Computed values

crystal	symmetry	method	result	expt.
Y-Ni-Zn compound Y$_3$Ni$_4$Zn$_4$	Immm	r2SCAN	real permittivity ε′ at 633 nm -8.7; imaginary part of the relative permittivity at 633 nm 21	-
Y-Au-Zn compound Y$_4$Au$_2$Zn	R$\bar{3}$m	r2SCAN	real permittivity ε′ at 633 nm -4.1; imaginary part of the relative permittivity at 633 nm 9.2	-
Na5UTe5 (sodium uranium telluride)	C2/m, monoclinic	r2SCAN+rVV10	abs(m$_{spin}$) on U (SOC) 1.55 Bohr magnetons	-
Tl$_2$HgUBr$_8$ (thallium mercury uranium bromide)	P2/m	r2SCAN+U	effective mass of holes in the b direction 1.7 m₀; m* of holes at 8° from the normal to (001) 2.1 m₀; m$_h$* (8° from a) 3.9 m₀	-
perovskite SrVO$_3$	-	r2SCAN	Weiss constant θ 557 K	-
Sr$_3$CoMn$_2$O$_9$ (strontium cobalt manganese oxide)	C2/m	r2SCAN+U	spontaneous magnetization 0.75 T; spin polarization of the density of states at the Fermi level -100 %	-
As2 Ba2 Mn1 O8	P$\bar{1}$	r2SCAN+U	magnitude of the Mn quadrupole coupling constant 99.7 MHz; frequency of the uppermost Mn NQR line 29.7 MHz; zz component of the As electric-field-gradient tensor in its principal axis system -4.46 ×10²¹ V/m²; EFG asymmetry parameter η at the As site 0.83; magnitude of the As quadrupole coupling constant 33.5 MHz; frequency of the uppermost As NQR line 18.6 MHz	-
C$_{16}$H$_{13}$NO$_2$	P$\bar{1}$	r2SCAN+rVV10	average volume per atom 9 A^3/atom	volume = 8.84 Å³/atom (150 K, diffraction)